Formula  Symmetry  System  experiment  Functional  Cell volume per atom [Å³ per atom]
Ni2GeSi  P21  -  -  PET-OMat-S (machine-learned potential)  12.3
Ge11Sn  P3m1, #156  -  -  r²SCAN+D3(BJ)  23.6
MgZnO2  C2/m  -  -  rigid-ion Morse (force field)  9.3
Rh2NiCu  Cm, #8  -  -  LDA  12.0
Ti3WIrCu5  Amm2  at 6 GPa  -  r²SCAN  13.3
Fe4CoPd5  P4/mmm, #123  -  -  EAM (force field)  13.3
Fe4GaAlB4  Cmmm, #65  no spin  -  GGA-PBE  9.1
CuSbF2Cl2  Pmn21  -  -  PBE+D3(BJ)  18.3
zinc difluoride  Fm-3m, #225  -  ZnF2 (P42/mnm): volume = 11.55 Å³/atom (diffraction)  PET-OMAD-S (machine-learned potential)  10.4
zirconium titanate  P-4m2, #115  -  -  MACE-MPA-0 (machine-learned potential)  11.1
TiNbCSi  R3m, #160  -  -  GGA-PBE  13.7
L12 Ni3Pt  Pm-3m, #221  -  -  EAM (force field)  11.4
TbCd2Ga  Fm-3m, #225  -  -  MACE-MPA-0 (machine-learned potential)  22.8
Rb2CsScF6  I4/m, #87  +2.4% biaxial strain in the (110) plane  -  r²SCAN  21.0
cubic cesium lead tribromide  Pm-3m, #221  -  volume = 40.45 Å³/atom (diffraction)  CHGNet 0.3.0 (machine-learned potential)  43.8
GeSi3  Fmm2  +1% biaxial strain in the (100) plane  -  LDA  21.5
MgZn3O4  P3m1, #156  +3% uniaxial strain along [0001]  -  rigid-ion Morse (force field)  11.8
TaNb2N3  P-6m2, #187  -1.5% biaxial strain in the (0001) plane  -  PET-OMat-S (machine-learned potential)  10.8
Pb5Se2Te3  C2/m, #12  -  -  GFN1-xTB (tight binding)  28.4
RuCuAl4  Cmmm, #65  -  -  SevenNet-l3i5 (machine-learned potential)  14.2
IrPtGeSi  Pm, #6  -  -  GGA-PBE  15.6
C15 TiCo2  -  -  volume = 12.55 Å³/atom (diffraction)  LDA  11.4
La2Fe2Cd  Pbam, #55  -  -  GGA-PBE  23.7
Co3Ni2Si10  R-3m, #166  -3% uniaxial strain along [1-100]  -  PET-OMat-S (machine-learned potential)  12.8
SmPdGa3  I-4m2  -  -  r²SCAN  19.2
La2ScAlO6  P4/mmm, #123  -  -  LDA  11.6
K6Co2O5  P4_2/mnm, #136  -  volume = 19.91 Å³/atom (293 K, diffraction)  PBE+U  20.4
MnAl2O4 spinel  Fd-3m  -1.6% biaxial strain in the (001) plane  -  GGA-PBEsol  9.7
Hf3ZrO8  I-42m, #121  -  -  GGA-PBE  11.2
HfTi2VO8  P2, #3  -  -  PET-OMat-S (machine-learned potential)  12.3
In3PAs2  P3m1  -  -  GGA-PBEsol  27.3
PbBi2TiO6  R3, #146  +1% biaxial strain in the (0001) plane  -  MACE-MPA-0+D3(BJ) (machine-learned potential)  15.2